According to hybrid DFT (HSE06), ordered Sr0.5Ca0.5Y2O4 in F-43m, No. 216 has a volume of 16.2 Å³/atom.
According to rev-vdW-DF2, ordered Cd0.25Hg0.75O in Pm, No. 6 has a volume of 15.8 Å³/atom.
At the DFT (r2SCAN) level, ZrSe2 in Pca2_1, No. 29 shows a volume of 23.4 Å³/atom.
At the SevenNet-0 (machine-learned potential) level, SnCdYb in P-62m, No. 189 shows a volume of 26.4 Å³/atom.
At the EAM (force field) level, MoCo2Al in P4/mmm (remark: doubtful: it relaxed to a cell whose proportions differ from the given one's by over 8%) shows a volume of 13.6 Å³/atom.
At the r2SCAN+D3(BJ)-ATM level, antifluorite Li2O shows a volume of 7.8 Å³/atom. In experiments on it, the volume is 8.19 Å³/atom (diffraction).
According to r2SCAN+rVV10, Pb4SnTe5 in I4/mmm has a volume of 33.7 Å³/atom.
According to hybrid DFT (HSE06), Pb2Sn2Au2Sr3 in Cm, No. 8 has a volume of 29.8 Å³/atom.
At the PET-MAD-S 1.6 (machine-learned potential) level, PoSe3 in Im-3m, No. 229 shows a volume of 26.0 Å³/atom.
At the DFT (r2SCAN) level, Mg2Ba3 in P4/mmm, No. 123 shows a volume of 47.0 Å³/atom.
At the r2SCAN+D3(BJ)-ATM level, VTi2Se6 in C2/m, No. 12 shows a volume of 22.1 Å³/atom.
According to DFT (PBEsol), ScSH in P-6m2, No. 187 has a volume of 12.0 Å³/atom.
At the hybrid DFT (HSE06) level, InAgCa2Se4 in I-42m, No. 121 shows a volume of 31.9 Å³/atom.
At the WC level, In2Mg6Sr in P4/mmm, No. 123 shows a volume of 25.3 Å³/atom.
According to PET-OMAD-S (machine-learned potential), Sn2In4Ag2AuCu3 in Fmm2, No. 42 has a volume of 20.3 Å³/atom.
At the DFT (r2SCAN) level, Ca2Mg2CuSe5 in Imm2 shows a volume of 22.2 Å³/atom.